Calculations on SrZrO3 (Pnma) (+1% biaxial strain in the (001) plane) with rigid-ion Morse (force field) yield an energy relative to the unstrained cell of 2.529 meV/atom and a mean in-plane stress, positive in tension of 2.869 GPa.

Calculations on enargite-type copper(I) tetrathiophosphate (-1.5% biaxial strain parallel to (010)) with r2SCAN meta-GGA yield a calculated smallest direct gap of 1.520 eV.

Calculations on trigonal GaB₂NSb₂ (P3m1) with HSE06 hybrid DFT yield a density of states within about 0.2 eV of the Fermi level of 0.058 states/eV per atom.

Calculations on Si3GeC6 (Cm) (-0.75% biaxial strain in the (100) plane) with r2SCAN meta-GGA (remark: without LO-TO splitting) yield a highest zone-center phonon of 976 cm⁻¹.

With HSE06 hybrid DFT, we obtain for NiAs-type SnPt (-0.75% biaxial strain parallel to (0001)) a volume of 20.0 Å³ per atom. When unstrained SnPt (P63/mmc) is measured, the volume is 19.78 Å³/atom (diffraction).

With HSE06 hybrid DFT, we obtain for monoclinic Al₂NaS₃I (Cm) (using the AgAl₂S₃I cell parameters) a calculated smallest direct gap of 3.256 eV.

With HSE06 hybrid DFT, we obtain for HfIrAuIn (F-43m) a calculated band gap of 0.00 eV.

With DFT (PBEsol), we obtain for Heusler YCu2In (Fm-3m) a bulk modulus of 97 GPa.